First-principles data

cubic MnKCs2F6 by r2SCAN+rVV10 → magnetic moment 0.4 μB/atom
rock-salt MnO (Fm-3m) by r2SCANh (remark: in its own antiferromagnetic order) → magnetic moment 0.0 μB/atom
rock-salt EuTe (Fm-3m) by r²SCAN → magnetic moment 3.5 μB/atom
cubic trieuropium tetrasulfide (Eu3S4) (I-43d, No. 220) by rev-vdW-DF2 → magnetic moment 2.7 μB/atom
hercynite (ferrous aluminate) by RPBE (remark: in its own antiferromagnetic order) → magnetic moment 0.0 μB/atom
MoPt2-type Pt2V by HSEsol (remark: in its own antiferromagnetic order) → magnetic moment 0.0 μB/atom
CeAl2 (Fd-3m) by BEEF-vdW → magnetic moment 0.4 μB/atom
orthorhombic Al2Fe3Si4 (Cmcm, No. 63) by optB86b-vdW → magnetic moment 0.0 μB/atom
α-diiron trioxide (R-3c, No. 167) by HSE06 (remark: in its own antiferromagnetic order) → magnetic moment 0.0 μB/atom [observed: saturation moment per atom = 0.002 μB (α (hematite), in a saturating field, along perpendicular to [111], weak ferromagnetic moment of canted antiferromagnet)]
L10 titanium monoaluminide by vdW-DF-cx → magnetic moment 0.0 μB/atom
Heusler SnTiPd2 (Fm-3m, No. 225) by HSE06 → magnetic moment 0.0 μB/atom
L12 Rh3Hf by r2SCANh → magnetic moment 0.0 μB/atom
GdAgGe (P-62m) by PBE0 (remark: in its own antiferromagnetic order) → magnetic moment 0.0 μB/atom
V4O7 (P-1) by PBE+D3 → magnetic moment 0.5 μB/atom
monoclinic FeK2Ge3Se8 (P2_1, No. 4) by HSE06 → magnetic moment 0.0 μB/atom
tetragonal Ta2Mn3O8 (I4_1/a, No. 88) by r2SCAN+D4 (remark: in its own antiferromagnetic order) → magnetic moment 0.0 μB/atom
half-Heusler BiPdGd by B3LYP (remark: in its own antiferromagnetic order) → magnetic moment 0.0 μB/atom
C15 LaRu2 (Fd-3m) by BEEF-vdW → magnetic moment 0.0 μB/atom
orthorhombic PdGd (Cmcm, No. 63) by LAK → magnetic moment 3.8 μB/atom
mullite-type Mn2BiO5 by optB88-vdW (remark: in its own antiferromagnetic order) → magnetic moment 0.0 μB/atom
Magnéli phase V5O9 (P-1) by r2SCAN+D4 → magnetic moment 0.5 μB/atom
B2 IrY (Pm-3m, No. 221) by RPBE → magnetic moment 0.0 μB/atom
Cr2SiO4 (Fddd) by HSE06+D3 (remark: D3 may have made this false; in its own antiferromagnetic order) → magnetic moment 0.0 μB/atom
monoclinic GdCd4O10B3 (Cm, No. 8) by optB88-vdW → magnetic moment 0.4 μB/atom
rock-salt vanadium(III) nitride (Fm-3m, No. 225) by LAK (remark: in its own antiferromagnetic order) → magnetic moment 0.0 μB/atom
W5Si3-type Cr5Si3 by r2SCAN-L (remark: in its own antiferromagnetic order) → magnetic moment 0.0 μB/atom
orthorhombic Fe7C3 (Pnma, No. 62) by HSE06+D3 (remark: in its own antiferromagnetic order) → magnetic moment 0.0 μB/atom
hexagonal chromium(I) hydride by OFR2 → magnetic moment 0.0 μB/atom
hcp Tb (P63/mmc) by vdW-DF-cx (remark: 4f moments left out) → magnetic moment 0.0 μB/atom [observed: saturation moment per atom = 9.34 μB (low-temperature saturation magnetization)]
monoclinic tungsten(IV) oxide by r2SCAN+D3 → magnetic moment 0.0 μB/atom
cubanite (Fe2CuS3) (Pnma, No. 62) by revPBE (remark: in its own antiferromagnetic order) → magnetic moment 0.0 μB/atom
Gd3Ga5O12 (Ia-3d) by GGA-PBE (remark: in its own antiferromagnetic order) → magnetic moment 0.0 μB/atom